rutile-phase TiO2 containing 1 Al and 1 P in place of Ti atoms per 8 formula units, lowest arrangement found, stress-free, space group P1 / DD-PBE0 on r2SCAN+rVV10 geometries (remark: not checked against measurements) / computed band gap Eg: 3.95 eV
polar orthorhombic (Pca21) Hf0.5Zr0.5O2 with Y on 6.25% of the cation sites and compensating vacancies on 1.56% of the O sites, (111) film at -3% biaxial strain, one quasi-random Hf15Zr15Y2O63 cell / r2SCAN meta-GGA (remark: not checked against measurements) / computed band gap Eg (counting any defect levels): 3.86 eV
polar orthorhombic (Pca21) HfO2 with Sc on 18.8% of the cation sites and compensating vacancies on 4.69% of the O sites, stress-free, one quasi-random Hf26Sc6O61 cell, lowest unconstrained path found for polarization reversal in 32 formula units / HSE06 on r2SCAN+rVV10 geometries (remark: the polar phase is strongly distorted; a more distorted form of the stress-free polar phase is lower) / computed band gap Eg (at the transition state): 5.49 eV
Pca21-phase ZrO2 with Ce on 12.5% of cation sites, the Ce dopants taking adjacent cation planes normal to the polar phase's c axis in succession, stress-free, Zr28Ce4O64 cell / DFT (PBEsol) (remark: not checked against measurements) / computed band gap Eg (counting any defect levels): 2.04 eV
rock salt GaN, stress-free / HSE06 on r2SCAN+rVV10 geometries (remark: this method missed its lab check) / computed band gap Eg: 2.08 eV
polar orthorhombic (Pca21) HfO2, (001) film at +2% biaxial strain, uniform polarization reversal with the polar and spacer layers swapping roles / HSE06 on r2SCAN+rVV10 geometries / computed band gap Eg (at the transition state): 6.25 eV
monoclinic P21/c HfO2 with 3.12% Ca substitution on the cation sublattice and, on the O sublattice, 1.56% charge-compensating plus 1.56% uncompensated vacancies, stress-free, one quasi-random Hf31CaO62 cell / r2SCAN meta-GGA (remark: not checked against measurements) / computed band gap Eg (counting any defect levels): 2.11 eV
CdTiO3 (Pna21) / DD-PBE0 on r2SCAN+rVV10 geometries / computed band gap Eg: 3.68 eV; vs experiment: CdTiO3 (Pnma): band gap = 2.8 eV (powder, diffuse reflectance)
cubic zinc-blende GaN with 12.5% of the cations substituted by Zn and 4.17% by Mo, stress-free, one quasi-random Ga40Zn6Mo2N48 cell / HSE06 on r2SCAN+rVV10 geometries (remark: this method missed its lab check) / computed band gap Eg (counting any defect levels): 1.33 eV
wurtzite ZnO with gallium substituted on 4.17% of cation sites and a compensating cation-vacancy concentration of 2.08% of cation sites, stress-free, one quasi-random Zn45Ga2O48 cell / r2SCAN+rVV10 (remark: the same calculation in HSE06 missed its lab check) / computed band gap Eg (counting any defect levels): 1.11 eV
the 180° domain wall on (10-10) in R3c LiTaO3, the X wall, at -3% biaxial strain across the polar axis / r2SCAN+rVV10 (remark: not checked against measurements) / computed band gap Eg (of a single domain, on the supercell's k-mesh): 4.45 eV / computed band gap Eg (with the walls, on the supercell's k-mesh): 4.01 eV / VBM shift relative to a single domain: 0.06 eV / ΔEc relative to a single domain: -0.38 eV
polar orthorhombic (Pca21) ZrO2 with Ba on 3.12% of the cation sites and compensating vacancies on 1.56% of the O sites, (001) film at 0% biaxial strain, one quasi-random Zr31BaO63 cell, uniform polarization reversal with the polar and spacer layers swapping roles / HSE06 on r2SCAN+rVV10 geometries / computed band gap Eg (at the transition state): 5.38 eV
Ga,Nb-codoped polar orthorhombic ZrO2 (Pca2₁) with 6.25% Ga and 6.25% Nb on the cation sites, stress-free, one quasi-random Zr28Ga2Nb2O64 cell, uniform polarization reversal through the tetragonal structure / HSE06 on r2SCAN+rVV10 geometries / computed band gap Eg (at the transition state): 4.80 eV
aluminum-doped tetragonal HfO2 (space group P42/nmc) with Al on 6.25% of its cation sites and compensating vacancies on 1.56% of its O sites, clamped to the polar phase's (001) plane at +1% biaxial strain, in its own lowest orientation, one quasi-random Hf30Al2O63 cell / DFT (PBEsol) (remark: not checked against measurements; the tetragonal cell is distorted, and is tetragonal only on average) / computed band gap Eg (counting any defect levels): 4.19 eV
Y/W co-substituted anatase TiO2 with 2 Y and 1 W on the Ti sublattice per 8 f.u., lowest arrangement found, stress-free, space group P1 / DFT (PBEsol) (remark: not checked against measurements; the anatase cell is partly reconstructed) / computed band gap Eg: 2.46 eV
beryllium-doped tetragonal Hf0.5Zr0.5O2 (space group P42/nmc) with Be on 3.12% of its cation sites and compensating vacancies on 1.56% of its O sites, clamped to the polar phase's (001) plane at -2% biaxial strain, in its own lowest orientation, one quasi-random Zr16Hf15BeO63 cell / HSE06 on r2SCAN+rVV10 geometries (remark: not checked against measurements) / computed band gap Eg (counting any defect levels): 5.75 eV
HfO2:(Sc,F) in the polar Pca2₁ phase, 12.5% cation-site Sc and 6.25% anion-site F, stress-free, one quasi-random Hf28Sc4O60F4 cell / HSE06 on r2SCAN+rVV10 geometries (remark: not checked against measurements) / computed band gap Eg (counting any defect levels): 6.11 eV
bilayer of WSSe (Se-W-S from the bottom) on MoSSe (S-Mo-Se from the bottom) in AbA CaC stacking, sites lettered from the bottom, anions in capitals, strained to a common lattice / HSE06 on r2SCAN+rVV10 geometries (remark: not checked against measurements) / computed band gap Eg: 1.78 eV
wurtzite Al0.67Sc0.33N with Y on 8.33% of the cation sites, (0001) film at +2% biaxial strain, one quasi-random Al28Sc16Y4N48 cell / HSE06 on r2SCAN+rVV10 geometries (remark: this method missed its lab check) / computed band gap Eg (counting any defect levels): 3.92 eV
Mg-Zr co-doped wurtzite GaN with 16.7% Mg and 16.7% Zr on the cation sites, stress-free, one quasi-random Ga32Mg8Zr8N48 cell / HSE06 on r2SCAN+rVV10 geometries (remark: this method missed its lab check) / computed band gap Eg (counting any defect levels): 2.94 eV
O-deficient orthorhombic Pca2_1 HfO2 with uncompensated vacancies on 1.56% of the O sites, (111) film at +2% biaxial strain, Hf32O63 cell / HSE06 on r2SCAN+rVV10 geometries (remark: not checked against measurements) / computed band gap Eg (counting any defect levels): 2.64 eV
antipolar orthorhombic (Pbca) HfO2 where Sc occupies 6.25% of the cation sites and the O sublattice has 1.56% compensating and 1.56% uncompensated vacancies, stress-free, one quasi-random Hf30Sc2O62 cell / r2SCAN meta-GGA (remark: not checked against measurements) / computed band gap Eg (counting any defect levels): 1.59 eV
polar orthorhombic (Pca21) ZrO2 with Ti on 6.25% of the cation sites, (001) film at +2% biaxial strain, one quasi-random Zr30Ti2O64 cell, uniform polarization reversal with the polar and spacer layers swapping roles / HSE06 on r2SCAN+rVV10 geometries / computed band gap Eg (at the transition state): 4.79 eV
coherent rutile TiO2/GeO2 multilayer with periodic (110) stacking, 1 and 1 cation planes in turn, stress-free, space group Pmmm / DFT-LDA (remark: not checked against measurements) / computed band gap Eg: 1.43 eV